Computed values

PBE gives wurtzite AlSb a second-order elastic constant C33 of 104.5 GPa, a second-order elastic constant C44 of 22.95 GPa, a polycrystalline Poisson's ratio ν (Hill average) of 0.261, an empirically estimated Vickers hardness of 4.255 GPa, a v_L (polycrystal) of 4.617 km s⁻¹ and a transverse sound velocity v_t of the polycrystalline aggregate of 2.627 km s⁻¹. When AlSb (F-43m) is measured, the Poisson's ratio is 0.268 (isotropic average of measured elastic constants), the Knoop hardness is 4 GPa, the longitudinal speed of sound is 4.85 km/s (298 K) and the transverse speed of sound is 2.84 km/s.
LDA gives 2H-WSe2 (uniaxial strain ε = -3.6% along [0001]) a lowest zone-center optical phonon frequency (negative if imaginary) of 32.68 cm^-1.
r²SCAN+D3(BJ)-ATM predicts that K2Sb2Al2O7 [P-3m1] (+1.2% shear strain between [1-100] and [0001]) has a lowest zone-center optical phonon frequency (negative if imaginary) of 48.90 cm^-1, an average high-frequency dielectric constant of 3.042 and a long-wavelength index of refraction (isotropic average) of 1.744.
PBE+D3(BJ) predicts that tungsten molybdenum sulfide (WMoS4) [P-6m2, no. 187] (1.5 GPa) has a total (electronic + ionic) dielectric constant of 12.7.
r2SCAN gives Ge1 Na2 O3 [Cmc21, no. 36] (under biaxial strain of +3% in the (001) plane, other dimensions fixed) a strain energy of 11.00 meV atom⁻¹ and a mean in-plane stress (negative in compression) of 4.045 GPa.
LDA predicts that a 2D sheet of Pb1 Sb2 Se2 Te2 has a computed E_g^dir of 0.220 eV.
MACE-MPA-0 (machine-learned potential) predicts that hafnium platinum nickel germanide (Hf4Pt3NiGe4) [R3m, no. 160] has an E_form of -0.90 eV per atom.
PBEsol predicts that strontium cadmium arsenide (SrCd2As2) [P-3m1, no. 164] has an E_form of -0.62 eV per atom.
LDA predicts that LiBiZr2O6 [C2/m] has a computed band gap E_g of 2.46 eV.
PBE gives O6 Sb1 Y3 [R3, no. 146] (remark: doubtful: it includes the strain energy of another functional's geometry) an E_form of -2.88 eV per atom.
r2SCAN predicts that barium lead tin oxide (BaPbSn2O6) [P4/mmm, no. 123] (uniaxial strain ε = +1% along [001]) has a unit-cell parameter a of 4.100 Å, a unit-cell parameter c of 8.293 Å, a density ρ of 8.077 g/cc, a ⟨d_NN⟩ of 2.224 Å, a shortest O–neighbor distance in the first coordination shell of 2.050 Å and a longest O–X distance (X = first-shell neighbor) of 2.094 Å.
SevenNet-0 (machine-learned potential) gives barium scandium tantalum oxide (Ba2ScTaO6) [Amm2, no. 38] a bulk modulus of 115 GPa.